Calculated properties

KHfO3 [Pm-3m] by DFT-r2SCAN -> mean surface energy of the equilibrium shape 0.40 J/m², share of the equilibrium shape on its main form of face 100 %, flatness of the equilibrium shape 1, elongation of the equilibrium shape 1, sphericity of the equilibrium shape 0.90, formation energy of a 5 nm particle -2.646 eV per atom
Eu4N4Zr [C2/c], (10-1) slab by DFT-r2SCAN -> surface energy 0.66 J/m²
ordered Na0.5Li0.5BaB6Se [C2/m] by DFT-r2SCAN -> net magnetic moment 0.00 μB per atom
AlBe4C2N [P3m1] by r2SCAN+rVV10 -> volume 7.7 Å³ per atom
B2 RuSc [Pm-3m] by DFT-r2SCAN -> formation energy -0.56 eV per atom [experimental value: formation enthalpy -89 kJ/mol (give or take 0.023, by direct synthesis calorimetry)]
Ce2O4Sr [I-42d] by DFT-r2SCAN -> formation energy -3.39 eV per atom
GeHf3O8 [P-43m], carriers: electrons by HSE06 with spin-orbit coupling where it matters, at 300 K -> density-of-states mass of the electrons in HSE06 2.45 mₑ
ordered ScSb0.5As0.5 [P4/nmm] by DFT-r2SCAN -> bulk modulus 78 GPa
ScAg2Al5 [Pmma] by DFT-r2SCAN -> formation energy -0.23 eV per atom
CdSc2Se4 [Fd-3m], (310) surface by DFT-r2SCAN -> surface energy 0.61 J/m²
Ba3HN2O2P [Pnma] by DFT-r2SCAN -> formation energy -1.83 eV per atom
Au2Ba3Ca3Si [P-62m] by DFT-r2SCAN -> formation energy -0.49 eV per atom
V3Mn5Si16 [Fmmm], (113) surface by DFT-r2SCAN -> surface energy 1.88 J/m²
Ge3La3Sr2 [P6_3/mcm] by DFT-r2SCAN -> volume 31.5 Å³ per atom
NdGaO3 [Pnma] by DFT-r2SCAN -> shear modulus 90 GPa, Young's modulus 232 GPa [experimental value: shear modulus 92.4 GPa (77 K, ultrasonic elastic constants)]
MgPt2Sn3 [P42/mcm], (212) surface by DFT-r2SCAN -> surface energy 0.83 J/m²